Simulation summary

According to r2SCAN+D3(BJ), MoTe2 [P21/m] (at 0.5 GPa) has a near-Fermi-level density of states (DOS, window half-width ≈ 0.4 eV) of 0.319 states/eV per atom.

At the AM05 level, cubic antiperovskite Sr$_3$SnO (ε$_{biax}$ = -2% in the (001) plane) shows a reflectivity R(λ = 589 nm) of 39.59 %, an index of refraction n for 589 nm light of 3.349, an absorption index k at 589 nm of 1.806, an index of refraction n for 193 nm light of 0.846 and an absorption index k at 193 nm of 1.328.

According to PET-OMat-S (machine-learned potential), iron cobalt palladium nitride (FeCo$_2$PdN) [P4/mmm] has an elastic stiffness coefficient c$_{44}$ of 67.15 GPa, a polycrystalline Poisson's ratio ν (Hill average) of 0.318, a polycrystalline P-wave velocity of 5.926 km/s, an aggregate shear-wave velocity V$_S$ of 3.062 km/s and a Debye temperature (elastic) of 457.1 K.

According to MGGAC, ZnAl$_2$O$_4$ spinel has an average electron effective mass of 0.38 m_0.

According to DFT (r2SCAN), Lu2ZrTaN4 [P2/m] has a volume of 12.1 A^3/atom.

According to SCAN, Sc$_2$BiSbO$_6$ [R3] has a calculated VBM–CBM gap of 3.41 eV.

At the DFT (r2SCAN) level, epsilon-TaN [P$\bar{6}$2m] shows a unit-cell parameter a of 5.210 Å, a c-axis lattice parameter of 2.913 Å, a calculated density of 14.18 g/cm^3, a ⟨d$_{NN}$⟩ of 2.085 Å, a d$_{min}$(Ta–first shell) of 2.043 Å and a longest center-to-vertex distance in the Ta coordination polyhedron of 2.168 Å. Measurements on it find a = 5.191, c = 2.906 Å (ε, hexagonal) and a density of 14.1 g/cm³ (hexagonal, directly measured, not X-ray density).

According to hybrid DFT (HSE06), the Ti-V-W compound TiV$_2$W [Immm] (ε$_{biax}$ = -2% in the (100) plane) has a volume of 14.4 A^3/atom.

According to hybrid DFT (HSE06), cobalt vanadium silicide (Co$_2$VSi$_2$) [I4/mmm] (in the Co$_2$ZrSi$_2$ lattice) has a bulk modulus B of 134 GPa.

According to WC, Mg$_2$Zr$_2$NiPdIn$_2$ [P$\bar{4}$m2] has a near-Fermi-level density of states (DOS, window half-width ≈ 0.2 eV) of 0.429 states/eV per atom.

At the DFT (PBEsol) level, Zn$_5$S$_3$Se$_2$ [Cm] shows a calculated minimum vertical band gap of 1.627 eV.

According to r2SCAN+rVV10, SnAs4Se7 [P-3m1] (+2.4% uniaxial strain along [11-20], other dimensions held) has a calculated VBM–CBM gap of 0.24 eV.

At the PET-OMat-S (machine-learned potential) level, Rb2NaFeBr6 [Fm-3m] (remark: not the ground state) shows a volume of 33.1 A^3/atom.

According to DFT (LDA), Po [P3221] has a near-Fermi-level density of states (DOS, window half-width ≈ 0.2 eV) of 0.131 states/eV per atom.

At the AM05 level, Sn3SiO8 [I-42m] (remark: doubtful) shows a harmonic mean of the directional hole effective masses of 2.283 m_0.

According to HSEsol, the Zr-Cu-Au-Al compound Zr$_6$CuAuAl$_4$ [I4/mmm] has a volume of 18.4 A^3/atom.

At the GLLB-SC level, lithium strontium bismuth antimonide (Li$_4$Sr$_4$Bi$_3$Sb) [I4mm] (ε_[100] = -0.75%, uniaxial) shows a harmonic mean of the directional hole effective masses of 0.249 m_0.

According to r2SCAN+D3(BJ), MgAl$_2$SiO$_6$ [P$\bar{3}$m1] has an average electron effective mass of 0.48 m_0.

According to SevenNet-l3i5 (machine-learned potential), the Pt-Ni-Al compound PtNi$_2$Al$_4$ [R$\bar{3}$m] (remark: without LO-TO splitting) has a highest optical phonon frequency at Γ of 332 cm⁻¹.

At the DFT (r2SCAN) level, LiLa2NbO6 [P21/c] (-1.2% biaxial strain in the (001) plane) shows a strain energy per atom of 2.229 meV atom⁻¹ and an average of the two in-plane principal stresses (tension taken as positive) of -2.114 GPa.

At the DFT (PBEsol) level, the Ni-Al compound Ni$_2$Al [Pnma] shows a volume of 11.2 A^3/atom.

According to DFT (PBEsol), Rb$_2$MgCl$_2$Br$_2$ [I4/mmm] has a unit-cell parameter a of 4.995 Å, a c-axis lattice parameter of 16.85 Å, a calculated density of 3.365 g/cm^3 and a ⟨d$_{NN}$⟩ of 2.807 Å.

At the HSE06+D3 level, α-CO [P2$_1$3] shows a unit-cell parameter a of 5.607 Å, a calculated density of 1.055 g/cm^3 and a ⟨d$_{NN}$⟩ of 1.131 Å. In experiments on it, a = 5.64 Å (X-ray diffraction) and the density is 1.028 g/cm³ (α, 21 K).

According to DFT (r2SCAN), IrNi$_3$Ge$_2$Si$_2$ [Pm] (ε_[001] = -2.4%, uniaxial) has a unit-cell parameter a of 5.286 Å, a lattice parameter b of 3.460 Å, a c-axis lattice parameter of 5.750 Å, a calculated density of 8.997 g/cm^3, a ⟨d$_{NN}$⟩ of 2.327 Å and a d$_{min}$(Ni–first shell) of 2.262 Å.

At the DFT (LDA) level, AgAlSiTe$_4$ [I$\bar{4}$] (ε_[001] = +2.4%, uniaxial) shows an average electron effective mass of 0.50 m_0.

At the PBEsol+DMFT level, calcium iron platinum silicide (CaFePtSi$_2$) [I$\bar{4}$m2] shows a maximum long-time d-shell magnetic moment in the paramagnetic phase of 0.289 Bohr magnetons, a maximum equal-time d-shell moment of 1.720 Bohr magnetons and a quasiparticle mass enhancement factor m*/m$_b$ of 1.287.

According to DFT (PBEsol), BaPd2Cd [Pmmn] has a near-Fermi-level density of states (DOS, window half-width ≈ 0.2 eV) of 0.391 states/eV per atom, a Voigt–Reuss–Hill shear modulus of 18.72 GPa, a VRH-averaged elastic modulus E of 49.20 GPa, a polycrystalline Poisson's ratio ν (Hill average) of 0.314, a polycrystalline P-wave velocity of 2.977 km/s and an aggregate shear-wave velocity V$_S$ of 1.549 km/s.

At the PET-OMat-S (machine-learned potential) level, the Nb-Ru-Zn compound Nb$_3$Ru$_4$Zn [R$\bar{3}$m] shows a bulk modulus B of 214 GPa.

According to DFT (r2SCAN), Pt3B2 [Imma] has a calculated density of 15.87 g/cm^3, a ⟨d$_{NN}$⟩ of 2.150 Å, a unit-cell parameter a of 3.153 Å, a lattice parameter b of 5.435 Å, a c-axis lattice parameter of 14.82 Å and a Pt-site bond distance averaged over the first neighbor shell of 2.227 Å.

At the GW (G0W0 from PBE) level, CS$_{14}$ [R$\bar{3}$m] (at p = 4 GPa) shows a calculated VBM–CBM gap of 3.57 eV.

At the rev-vdW-DF2 level, platinum niobium sulfide (PtNb$_2$S$_6$) [C2/m] (at p = 1.5 GPa) shows a calculated VBM–CBM gap of 0.00 eV.

At the hybrid DFT (HSE06) level, wolframite-type ScTaO$_4$ (ε_[010] = -1.2%, uniaxial) shows a calculated minimum vertical band gap of 5.760 eV.